optB86b-vdW gives triclinic CuAu₇(SeO₃)₈ [P1̄, No. 2] a formation energy of -0.52 eV atom⁻¹.

r²SCAN predicts that tetragonal Mn₃N [P4/nmm, No. 129] has a formation energy of -0.37 eV atom⁻¹. Experimentally, Mn3N (phase not stated) has a formation enthalpy of -31.2 kcal/mol, or -0.338 eV/atom (298 K).

r2SCAN+rVV10 predicts that B2 zirconium cobalt [Pm3̄m, No. 221] (NM calculation) has a formation energy of -0.13 eV atom⁻¹. As measured, ZrCo (Pm-3m) has a formation enthalpy of -71.6 kJ/mol (298 K, direct synthesis calorimetry).

r²SCAN gives η-aluminum fluoride a formation energy of -3.85 eV atom⁻¹. In the lab, AlF3 (R-3c) shows a formation enthalpy of -1510 kJ/mol.

r²SCAN predicts that tetragonal Nb₂In₅ [P4/mbm, No. 127] has a formation energy of -0.14 eV atom⁻¹.

r²SCAN predicts that LaNi2Ru3 [P6/mmm] has a formation energy of -0.03 eV atom⁻¹.

r2SCAN+rVV10 gives rhombohedral BaHf(BO₃)₂ [R3̄, No. 148] a formation energy of -3.25 eV atom⁻¹.

r²SCAN predicts that trigonal Pd₂₀In₄B₃ [P3̄m1, No. 164] has a formation energy of -0.41 eV atom⁻¹.